DFT results

| Formula | Symmetry | System | Method | Result | expt. |
|---|---|---|---|---|---|
| K2PdAs2 | Cmcm | - | HSE06 | calculated E$_g$^dir 1.557 eV | - |
| alpha-SnSe | Pnma, no. 62 | nanosheet, 1-layer slab | HSE06@PBE | valence band maximum below the vacuum level 4.60 eV | SnSe (orthorhombic (GeS-type, Pnma)): ionisation energy = 4.92 eV ((100) face, XPS secondary cut-off) |
| orthorhombic AgAuHg$_2$Te$_2$I$_2$ | Pmc2$_1$, no. 26 | - | PBEsol | harmonic mean of the directional hole effective masses 0.249 m_0 | - |
| PdNi | R-3m | (10-10) surface, 5.4 Å film | MACE-MPA-0 (machine-learned potential) | surface energy 1.65 J/m² | - |